First-principles data

ordered FeW0.5Mo0.5O4 in P2, monoclinic
functional: PET-OMat-S (machine-learned potential)
atomic volume: 11.7 Å³/atom

HfNiGe in F-43m, cubic
functional: MACE-MPA-0 (machine-learned potential)
remark: without LO-TO splitting
highest-frequency Γ mode without LO–TO splitting: 221 cm-1

hafnium pentatelluride in Cmcm, orthorhombic, -1% isotropic strain within the (010) plane
functional: PBE+D3(BJ)
longest center-to-vertex distance in the Te coordination polyhedron: 3.452 Å
lattice strain Δd/d0 of the (010) planes: 0.337 %

ordered Zr0.5Ti0.5CoBi in P-4m2, tetragonal, at the lattice parameters of ZrTiCo2Sb2
functional: BLYP
min. optical phonon freq. at Γ (imag. as negative): 68.80 cm-1

MoAg in Cmmm, orthorhombic, +1% isotropic strain within the (100) plane
functional: DFT-PBE
min. optical phonon freq. at Γ (imag. as negative): 72.50 cm-1

LiBi in P4/mmm, tetragonal
functional: LAK
basal-plane ρλ: 8.800 10⁻¹⁶ Ω m²
ρλ product along [001]: 16.16 10⁻¹⁶ Ω m²

ordered Hf0.25Zr0.75N in Pm-3m, cubic
functional: DFT (LDA)
calculated band gap: 0.00 eV

zinc silicon nitride in R3m, rhombohedral, uniaxial [11-20] strain of -2.25%
functional: DFT-PBEsol
average strain perpendicular to the loading direction: 0.597 %

Ba3CdF8 in Pm, monoclinic
functional: DFT-PBEsol
average electron effective mass: 0.65 m_e

ScGaBN3 in P-3m1
functional: DFT-PBEsol
atomic volume: 10.6 Å³/atom

ordered Hf0.25Zr0.25Ti0.5O2 in P422, tetragonal, uniaxial [110] strain of -3%
functional: MACE-MPA-0 (machine-learned potential)
strain energy Es: 4.047 meV/atom
uniaxial stress (+ tensile, − compressive): -4.098 GPa

ordered TaReSe0.5Te3.5 in P3m1, trigonal
functional: HSEsol
calculated band gap: 0.00 eV

antiperovskite MgCo3C
functional: DFT-PBEsol
atomic volume: 10.4 Å³/atom

ordered Sr0.5Ca0.5HfO3 in I-42m, tetragonal
functional: HSE06@PBE
calculated lowest direct bandgap: 6.033 eV

Fe2Co2PtNi in P4mm, +3.6% biaxial strain in the (001) plane, other dimensions held
functional: DFT-PBE
remark: doubtful
strain energy Es: 36.49 meV/atom

ScZrPd4 in F-43m, cubic
functional: DFT-PBEsol
ρ: 9.233 g/cm3
mean nearest-neighbour distance: 2.763 Å
unit-cell edge length a: 7.394 Å
⟨d⟩ from the Pd site to its 6 NNs: 2.614 Å

CdSiNSb in P3m1, trigonal, under an applied pressure of 1 GPa
functional: DFT-PBE
atomic volume: 21.4 Å³/atom

chromium(III) chloride, isolated sheet, isotropic in-plane strain of +3%
functional: DFT-PBE
remark: without LO-TO splitting
highest-frequency Γ mode without LO–TO splitting: 369 cm-1

Ir2Pd in I4/mmm, tetragonal, +0.8% isotropic strain within the (001) plane
functional: DFT (LDA)
calculated band gap: 0.00 eV

CoNiCu2 in P4mm, tetragonal
functional: DFT-PBEsol
N(E) within ~0.2 eV of EF: 0.711 states/eV per atom
average Fermi velocity: 3.381 10⁵ m/s
spin polarization ratio near the Fermi energy: -53.59 %
maximum local spin moment: 1.596 μB
isotropically averaged Drude plasma energy: 5.860 eV
ab-plane unscreened plasma frequency: 5.982 eV

calcite-type cadmium carbonate, -0.75% isotropic strain within the (10-10) plane
functional: PET-OMAD-S (machine-learned potential)
strain energy Es: 0.549 meV/atom
half-trace of the in-plane stress tensor (compression negative): -1.006 GPa

LaBe in Pm-3m, cubic
functional: DFT-r2SCAN
N(E) within ~0.2 eV of EF: 0.861 states/eV per atom
average Fermi velocity: 4.627 10⁵ m/s

NbOsO4 in Cmmm, orthorhombic
functional: DFT-PBE
min. optical phonon freq. at Γ (imag. as negative): -342.5 cm-1

TiMoSi4 in F222, orthorhombic, uniaxial [100] strain of +2%
functional: MACE-MPA-0 (machine-learned potential)
atomic volume: 13.9 Å³/atom

CHfSiO6 in P1, triclinic, +3% isotropic strain within the (100) plane
functional: GW (G₀W₀@PBE)
calculated lowest direct bandgap: 7.192 eV

ordered MoSe0.75S1.25 in Cm, monoclinic, (100)-plane biaxial strain: -3.6%, cell clamped out of plane
functional: DFT (LDA)
remark: doubtful
average electron effective mass: 0.46 m_e

CuAu-ordered InGaP2 in P-4m2
functional: DFT-PBE
ρ: 4.347 g/cm3
mean nearest-neighbour distance: 2.449 Å
unit-cell edge length a: 4.042 Å
cell length c: 5.763 Å
⟨d⟩ from the P site to its 4 NNs: 2.484 Å

bismuth disulfide in C2/m, monoclinic, uniaxial [100] strain of +1.6%
functional: DFT-PBE
calculated band gap: 1.07 eV
experiment: unstrained BiS2 (C2/m): optical gap = 1.1 eV (at an unstated temperature, by UV-Vis-NIR spectroscopy)

ordered Hg0.25Cd0.75S0.75Te0.25 in Cm, monoclinic
functional: PBE+D3
atomic volume: 27.6 Å³/atom

ordered In0.5Ga0.5As0.5Sb0.5 in Pmm2, orthorhombic
functional: WC
atomic volume: 28.9 Å³/atom

CoMgTi4O8 in F-43m, cubic
functional: PET-OMat-S (machine-learned potential)
remark: without LO-TO splitting
highest-frequency Γ mode without LO–TO splitting: 605 cm-1

PtPdNi2Si4 in Pm, +1.2% biaxial strain in the (100) plane
functional: PET-OMat-S (machine-learned potential)
strain energy Es: 2.368 meV/atom
half-trace of the in-plane stress tensor (compression negative): 2.303 GPa